First-principles data

- Ta2ZrN3 (#190): LAK E_form -1.41 eV per atom
- Ti2NbAlC2 (#186): PBEsol (remark: without LO-TO splitting) maximum zone-center phonon frequency (no LO-TO splitting) 670 cm-1
- K4SeSO6 (#156), biaxial ε_∥ = -3%, (0001) plane: r2SCAN+D3(BJ) volume per atom 17.5 Å³ per atom
- Cu7Si (#225): r²SCAN E_form -0.04 eV per atom
- TaMn4Ru (#216): r²SCAN min. optical phonon freq. at Γ (imag. as negative) 105.2 cm-1
- Cu2Lu2STe3 (#5): PBEsol E_form -0.87 eV per atom
- FeMn4 (#87), in the unit cell of FeNi4: r²SCAN (remark: doubtful; without LO-TO splitting) maximum zone-center phonon frequency (no LO-TO splitting) 497 cm-1
- TiSiO4 (titanium orthosilicate) (#65): DD-RSH-CAM calculated E_g^dir 3.695 eV
- CsRbHgTe (#216): r²SCAN (remark: doubtful: two programs disagree under PBEsol) k at 589 nm 0.001
- KAgCdS2 (P2/c): PBEsol (remark: without LO-TO splitting) maximum zone-center phonon frequency (no LO-TO splitting) 346 cm-1
- InZnAs2 (P2/m): optB88-vdW volume per atom 22.8 Å³ per atom
- epsilon1-Cu3Ge (Pmmn), +1% biaxial strain in the (010) plane: PBEsol (remark: without LO-TO splitting) maximum zone-center phonon frequency (no LO-TO splitting) 235 cm-1
- Cd2Si2P3As (C2): PBEsol0 calculated electronic band gap 2.48 eV
- Ba4AsP11 (#1): PBEsol low-frequency dielectric constant 17.8
- damiaoite (PtIn2): PET-MAD-S 1.6 (machine-learned potential) E_form -0.61 eV per atom
- MgTe (magnesium telluride) (#166), biaxial ε_∥ = +0.5%, (0001) plane: DD-r2SCANH calculated electronic band gap 3.32 eV [observed: unstrained MgTe (F-43m): band gap 3.67 eV (2 K)]
- LiTaRuPb (#216): PBEsol B_0 162 GPa
- Ga2AlP3 (#119), biaxial ε_∥ = +1.5%, (001) plane: r²SCAN (remark: without LO-TO splitting) maximum zone-center phonon frequency (no LO-TO splitting) 443 cm-1
- YNiSi2 (#166): PBEsol+DMFT largest paramagnetic-state d-shell local moment at long times 0.034 Bohr magnetons, maximum instantaneous local moment of a d shell 0.957 Bohr magnetons, m*/m_band 1.042
- SrCa2LaNi (#123), biaxial ε_∥ = -0.75%, (100) plane: HSE06 volume per atom 36.6 Å³ per atom
- SrZn3S4 (#123): PBEsol (remark: without LO-TO splitting) maximum zone-center phonon frequency (no LO-TO splitting) 379 cm-1
- Cs2OsZnC6N6 (Fm-3m): PBEsol volume per atom 18.4 Å³ per atom
- InCl (indium(I) chloride) (#63), biaxial ε_∥ = -0.75%, (001) plane: r²SCAN (remark: without LO-TO splitting) maximum zone-center phonon frequency (no LO-TO splitting) 136 cm-1
- Ta2NbWS6 (#146): PET-OMAD-S (machine-learned potential) volume per atom 17.0 Å³ per atom